DFT results

compound, space group, case, method, remark, result, lab value
CsK2F3, "P-3m1, #164", -, HSE, -, calculated band gap 7.75 eV, -
ordered YAl0.75Ga0.25O3, "P-1, #2", -, GGA-PBEsol, -, formation energy -3.27 eV/atom, -
SrCa2O3, P-3m1, at 12 GPa, r²SCAN, without LO-TO splitting, highest zone-center phonon frequency 555 cm-1, -
SrSc2HfO6, P-3m1, -, GGA-PBEsol, -, lowest optical phonon at the zone centre (negative if imaginary) 60.08 cm⁻¹; mean electronic relative permittivity 4.341; long-wavelength refractive index (mean over directions) 2.084; birefringence (extraordinary less ordinary index) 0.083, -
Zn2MoO5, "C2, #5", P = 6 GPa, PET-OMAD-S (machine-learned potential), -, volume 11.5 Å³/atom, -
CsI2, "C2/m, #12", +2% (100) biaxial strain, GGA-PBEsol, without LO-TO splitting, highest zone-center phonon frequency 159 cm-1, -
In2BSb3, "P3m1, #156", -, GGA-PBEsol, -, bulk modulus 50 GPa, -
CaLaNi, Cmcm, -, BEEF-vdW, -, formation energy -0.24 eV/atom, -
Sb4AlNAs4, "I-4, #82", at the lattice parameters of Sb4GaNAs4, GGA-PBEsol, without LO-TO splitting, highest zone-center phonon frequency 381 cm-1, -
Hf2SnSb3, "P-4m2, #115", -, AM05, -, calculated band gap 0.00 eV, -
Be3ZnS3Se, "R3m, #160", -, GGA-PBEsol, -, formation energy -0.91 eV/atom, -
Nb3Ti3Ge2Si, "P-62m, #189", -, PET-OMat-S (machine-learned potential), -, volume 16.4 Å³/atom, -
ZrNbGe2Sb2, P4mm, "-3% biaxial strain in the (001) plane, other dimensions held", DFT-LDA, -, calculated band gap 0.00 eV, -
Nb4VZn, "Amm2, #38", -, GGA-PBEsol, -, longitudinal speed of sound in a polycrystal 5.369 km/s; transverse speed of sound in a polycrystal 2.417 km/s; elastic Debye temperature 321.1 K, -
SrTa2SO5, "Cm, #8", -, r²SCAN, -, mean electronic relative permittivity 4.282; long-wavelength refractive index (mean over directions) 2.069, -
GaAl3N4, R-3m, -3% biaxial strain in the (0001) plane, MN15, -, calculated smallest direct gap 7.938 eV, "Al0.75Ga0.25N (alloy, wurtzite, P63mc): band gap = 5.25 eV (film, 300 K, deep-UV photoluminescence)"
FeIr5, "Cmmm, #65", +2.4% [100] uniaxial strain, PBEsol+DMFT, -, largest lasting moment of a d shell in the paramagnet 1.420 μB; largest instantaneous moment of a d shell 2.268 μB; mass enhancement of the quasiparticles 1.700, -
Cs2Al2P2S, "C2/m, #12", -, r²SCAN, -, mean electron effective mass 0.41 m_e, -
AgAlSe2, "P-4m2, #115", -, HISS, -, calculated smallest direct gap 2.317 eV, AgAlSe2 (I-42d): band gap = 2.55 eV
HfNiSn, P63/mmc, -, HSE, doubtful: it includes the strain energy of another functional's geometry, formation energy -0.45 eV/atom, -
Na2RuI6, "R-3, #148", -, GGA-PBEsol, -, largest spin moment on one atom 1.347 μB, -
Ga2AlAs3, C2221, -, PET-OMat-S (machine-learned potential), -, formation energy -0.38 eV/atom, -
PtAu3, "C2/m, #12", -, DFT-LDA, -, volume 16.2 Å³/atom, -
WS, "I4_1md, #109", at the lattice parameters of NbS, r²SCAN, -, "density of states within about 0.2 eV of the Fermi level 0.738 states/eV per atom; mean Fermi velocity 4.167 10⁵ m/s; Drude plasma energy (mean over directions) 5.283 eV; Drude plasma energy (in the basal plane) 5.921 eV; Drude plasma energy (along c) 3.687 eV; resistivity times mean free path, ρλ (mean over directions) 8.602 10⁻¹⁶ Ω m²", -